{"formula": "WO3", "sg": "P2_1/c, #14", "xc": "hybrid DFT (HSE06)", "remark": "doubtful", "calculated minimum direct band gap [eV]": 2.999, "lab value": "WO3 (monoclinic, P21/c): band gap 2.8 eV"}
{"formula": "C3BrN", "sg": "P2_1/m, #11", "case": "at p = 2 GPa", "xc": "HSE06+D3", "calculated minimum direct band gap [eV]": 4.588}
{"formula": "GeSi3", "sg": "P-4m2", "case": "at 6 GPa", "xc": "GFN1-xTB (tight binding)", "remark": "doubtful: the gap is so narrow that the bands may be crossed or inverted", "calculated minimum direct band gap [eV]": 0.261}
{"formula": "trigonal Se", "sg": "P3121", "xc": "HSE06+D3(BJ)", "calculated minimum direct band gap [eV]": 1.821, "lab value": "smallest direct gap 1.95 eV (at an unstated temperature)"}